Calculated properties

## wurtzite ZnS, +1.5% shear strain between [0001] and [1-100]
DFT (r2SCAN) results
remark: without LO-TO splitting
highest phonon wavenumber at q = 0 (without LO–TO splitting): 339 1/cm
experiment: unstrained ZnS (F-43m): highest zone-centre phonon 278 cm⁻¹ (at 16 K, by Raman scattering)

## Mg5S3SeTe in Imm2, at 2 GPa
DFT-PBEsol results
remark: without LO-TO splitting
highest phonon wavenumber at q = 0 (without LO–TO splitting): 382 1/cm

## BaMgAl in I4/mmm, +2% uniaxial strain along [110], other dimensions held
DFT-PBEsol results
remark: without LO-TO splitting
highest phonon wavenumber at q = 0 (without LO–TO splitting): 287 1/cm

## tetragonal BiOI
rev-vdW-DF2 results
remark: without LO-TO splitting
highest phonon wavenumber at q = 0 (without LO–TO splitting): 426 1/cm

## HgTl2SiSe4 in I-42m, -1.5% biaxial strain in the (100) plane
DFT (r2SCAN) results
remark: without LO-TO splitting
highest phonon wavenumber at q = 0 (without LO–TO splitting): 396 1/cm

## NiMnO2 in Cmmm, at 4 GPa
rigid-ion Morse (force field) results
remark: without LO-TO splitting
highest phonon wavenumber at q = 0 (without LO–TO splitting): 714 1/cm

## GaGe2Sb in I-42d
SevenNet-l3i5 (machine-learned potential) results
remark: without LO-TO splitting
highest phonon wavenumber at q = 0 (without LO–TO splitting): 198 1/cm

## PdSrP in I41md, -1.5% uniaxial strain along [100], other dimensions held
DFT (r2SCAN) results
remark: without LO-TO splitting
highest phonon wavenumber at q = 0 (without LO–TO splitting): 312 1/cm

## TaCuAg2Te4 in P-42m, at 3 GPa
DFT (r2SCAN) results
remark: without LO-TO splitting
highest phonon wavenumber at q = 0 (without LO–TO splitting): 215 1/cm

## Ta2Co in I4/mcm
EAM (force field) results
remark: without LO-TO splitting
highest phonon wavenumber at q = 0 (without LO–TO splitting): 304 1/cm

## RhCoMnHf in F-43m
PET-OMat-S (machine-learned potential) results
remark: without LO-TO splitting
highest phonon wavenumber at q = 0 (without LO–TO splitting): 202 1/cm

## Ta2O5 in Cmmm
SevenNet-0 (machine-learned potential) results
remark: without LO-TO splitting
highest phonon wavenumber at q = 0 (without LO–TO splitting): 814 1/cm

## Zn2PdNiAs2 in P-4m2, +0.75% uniaxial strain along [100]
DFT-PBEsol results
remark: without LO-TO splitting
highest phonon wavenumber at q = 0 (without LO–TO splitting): 238 1/cm

## tetragonal perovskite TiBaO3
DFT (r2SCAN) results
remark: without LO-TO splitting
highest phonon wavenumber at q = 0 (without LO–TO splitting): 551 1/cm
experiment: highest zone-centre phonon 519 cm⁻¹ (polycrystal, Raman)

## BaSiP2O8 in C2/m
DFT-PBEsol results
remark: without LO-TO splitting
highest phonon wavenumber at q = 0 (without LO–TO splitting): 1187 1/cm

## 3R-NbS2, +1% biaxial strain in the (0001) plane
HSE06+D3(BJ) results
remark: without LO-TO splitting
highest phonon wavenumber at q = 0 (without LO–TO splitting): 410 1/cm
experiment: unstrained NbS2 (3-layer polytype, R3m): highest zone-centre phonon 450 cm⁻¹ (Raman spectroscopy)

## Al2MgB6 in P6/mmm
DFT-PBEsol results
remark: without LO-TO splitting
highest phonon wavenumber at q = 0 (without LO–TO splitting): 966 1/cm

## SnGeSTe in Cm
DFT-PBEsol results
remark: without LO-TO splitting
highest phonon wavenumber at q = 0 (without LO–TO splitting): 231 1/cm

## Mg2Pb2S3Se in Pmm2
DFT (r2SCAN) results
remark: without LO-TO splitting
highest phonon wavenumber at q = 0 (without LO–TO splitting): 339 1/cm

## LaKO2 in R-3m, at 7.5 GPa
DFT-PBEsol results
remark: without LO-TO splitting
highest phonon wavenumber at q = 0 (without LO–TO splitting): 443 1/cm

## NiPt2Co in P2/m, -1.2% biaxial strain in the (001) plane
DFT (r2SCAN) results
remark: without LO-TO splitting
highest phonon wavenumber at q = 0 (without LO–TO splitting): 265 1/cm

## In4BSb5 in Imm2
DFT (r2SCAN) results
remark: without LO-TO splitting
highest phonon wavenumber at q = 0 (without LO–TO splitting): 524 1/cm

## InCuAg in I4mm, -1.5% biaxial strain in the (100) plane
PET-MAD-S 1.6 (machine-learned potential) results
remark: without LO-TO splitting
highest phonon wavenumber at q = 0 (without LO–TO splitting): 167 1/cm

## ThOHBr in R-3m
HSE06+D3(BJ) results
remark: without LO-TO splitting
highest phonon wavenumber at q = 0 (without LO–TO splitting): 1351 1/cm

## B2 CuTi in Pm-3m
SevenNet-0 (machine-learned potential) results
remark: without LO-TO splitting
highest phonon wavenumber at q = 0 (without LO–TO splitting): 175 1/cm

## CdAu2SiSe4 in I-42m
DFT (LDA) results
remark: without LO-TO splitting
highest phonon wavenumber at q = 0 (without LO–TO splitting): 383 1/cm

## Zr3S2Se4 in P3m1
rVV10 results
remark: without LO-TO splitting
highest phonon wavenumber at q = 0 (without LO–TO splitting): 304 1/cm

## Zn4HgS4Se in Imm2
PET-OMat-S (machine-learned potential) results
remark: without LO-TO splitting
highest phonon wavenumber at q = 0 (without LO–TO splitting): 304 1/cm

## LaHBrI in R3m
HSE06+D3 results
remark: without LO-TO splitting
highest phonon wavenumber at q = 0 (without LO–TO splitting): 956 1/cm

## Hf3Si2 in P4/mbm, -1% biaxial strain in the (110) plane
DFT (r2SCAN) results
remark: without LO-TO splitting
highest phonon wavenumber at q = 0 (without LO–TO splitting): 429 1/cm

## ScBr2Cl in P1
PET-OMat-S+D3(BJ) (machine-learned potential) results
remark: without LO-TO splitting
highest phonon wavenumber at q = 0 (without LO–TO splitting): 322 1/cm

## Ag2K2CsH5 in C2/m, on the lattice of CsK2Na2H5
SevenNet-l3i5 (machine-learned potential) results
remark: without LO-TO splitting
highest phonon wavenumber at q = 0 (without LO–TO splitting): 1384 1/cm